BaCdOS (No. 186) by r2SCAN+rVV10 -> calculated bandgap energy 2.4 eV
Cs2KScF6 (No. 225) by HSE06 -> calculated lowest direct bandgap 9.17 eV
LiVO2F2 (I41md) by HSE06 -> calculated bandgap energy 4.5 eV
CaYbH4 (P21/m) by r2SCAN -> magnetization M 0.0 μB/atom
ZrMoPd6 (No. 123) by r2SCAN -> magnetization M 0.0 μB/atom
B3P3N8 (No. 6) by r2SCAN -> volume 8 Å³ per atom
Zn(OH)2·H2O (P21) by r2SCAN+rVV10 -> ρ 3.28 g/cm3, decomposition energy ΔEd (compound minus competing phases) 32 meV/atom, cohesive energy 3.63 eV/atom
arsenic triselenide (As2Se3) (No. 12) by r2SCAN+D4 -> heat of formation -0.1 eV/atom; vs experiment: As2Se3 (phase not stated): formation enthalpy = -102.6 kJ/mol, or -0.2127 eV/atom
CrGeO4 (No. 109), element: Li by r2SCAN+U -> average binding energy of interstitial Li 3.09 eV/atom, average Li intercalation voltage 3.09 V, volumetric swelling on lithium uptake 15.1 %, lithium uptake in atoms per formula unit 1
CsSiF5 (Pnma) by r2SCAN -> magnetization M 0.0 μB/atom
Mn3FeGe4 (No. 146) by PBE -> heat of formation -0.1 eV/atom
RbAcS2 (No. 166) by HSE06 -> calculated bandgap energy 3.8 eV
AlB2-type hafnium diboride by r2SCAN -> ρ 11.21 g/cm3, cohesive energy 7.32 eV/atom, N(EF) 0.09 per eV per atom; vs experiment: density = 11.2 g/cm³ (hexagonal, theoretical density), cohesive energy = 494 kcal/mol (derived from the formation enthalpy)
LuPtAu (No. 216) by PBE -> heat of formation -0.6 eV/atom
copper niobium sulfide (Cu3NbS4) (No. 23) by r2SCAN+rVV10 -> ρ 4.52 g/cm3, decomposition energy ΔEd (compound minus competing phases) 69 meV/atom, cohesive energy 4.56 eV/atom
hexagonal copper(II) sulfide by PBE -> heat of formation -0.2 eV/atom; vs experiment: formation enthalpy = -53.1 kJ/mol (covellite, 298.15 K)
lanthanum bromide (LaBr3) (No. 194) by r2SCAN+D4 -> magnetization M 0.0 μB/atom
K4CdP2 (R-3m) by HSE06 -> calculated lowest direct bandgap 1.62 eV
SrAc2P2 (No. 129) by r2SCAN -> heat of formation -1.4 eV/atom
SrIr2GeSi (No. 129), treated as non-magnetic by r2SCAN -> heat of formation -0.8 eV/atom
MgGaSe2Br (No. 186) by r2SCAN+rVV10 -> ρ 4.46 g/cm3, decomposition energy ΔEd (compound minus competing phases) 6 meV/atom, cohesive energy 3.50 eV/atom
CsCaThF7 (No. 38) by HSE06 -> volume 20 Å³ per atom
thorium silicate (ThSiO4) (No. 88) by r2SCAN+rVV10 -> volume 12 Å³ per atom; vs experiment: ThSiO4 (I41/amd): volume = 13.45 Å³/atom (diffraction)
BaHgO2 (R-3m) by r2SCAN -> heat of formation -1.8 eV/atom
Co2PtO5 (No. 15) by r2SCAN+U -> calculated bandgap energy 0.8 eV
S3Cl (No. 2) by r2SCAN+D4 -> magnetization M 0.0 μB/atom
Ta5BAs3 (No. 193) by PBE -> shear modulus of elasticity 37 GPa, elastic modulus (E) 104 GPa
SiICl2 (No. 12) by r2SCAN+D4 -> ρ 2.64 g/cm3, decomposition energy ΔEd (compound minus competing phases) 39 meV/atom
Sr3Cr2Ir2O12 (Pn-3m) by r2SCAN -> volume 12 Å³ per atom
TiNi6B3 (No. 186) by r2SCAN -> ρ 7.53 g/cm3, decomposition energy ΔEd (compound minus competing phases) 128 meV/atom, cohesive energy 5.46 eV/atom, N(EF) 0.35 per eV per atom
MnOCl (Pmmn) by r2SCAN+rVV10 -> ρ 3.67 g/cm3, decomposition energy ΔEd (compound minus competing phases) 79 meV/atom, cohesive energy 4.33 eV/atom, N(EF) 0.29 per eV per atom
cobalt oxyhydroxide (CoO2H) (No. 58) by r2SCAN -> shear modulus of elasticity 158 GPa, elastic modulus (E) 395 GPa